formula, space group, case, experiment, theory, remark, atomic volume [Å³/atom]
SnSiO4, Cmmm, +0.75% biaxial strain in the (001) plane, -, PBEsol+D3(BJ), -, 10
Pb2Mo, I4/mmm, -, -, PBEsol, -, 22
AlCu2Ni, P2/m, -1% biaxial strain in the (001) plane, -, PET-OMat-S (machine-learned potential), -, 12
B2 RhFe, -, -, volume = 13.41 Å³/atom (diffraction), MACE-MPA-0 (machine-learned potential), -, 14
SnPb6Se7, R-3, -, -, PBE, -, 30
PdNa2C2, P-3m1, +2.4% biaxial strain in the (0001) plane, -, LDA, -, 18
Pt4GeV, P-6m2, -1.2% biaxial strain in the (0001) plane, -, AM05, -, 15
AgYO2, P6_3/mmc, +1.2% biaxial strain in the (0001) plane, -, PBE, -, 17
Ru2YSi2, I4/mmm, at 4 GPa, -, PBEsol, -, 16
Sr2GeMnO6, P-3m1, at 6 GPa, -, MACE-MPA-0 (machine-learned potential), not the ground state, 12
LiPdSi2, Cmcm, -, -, MACE-MPA-0 (machine-learned potential), doubtful: it relaxed to a cell whose proportions differ from the given one's by over 8%, 16
K3MoF6, Fm-3m, at 10 GPa, -, PBEsol, -, 15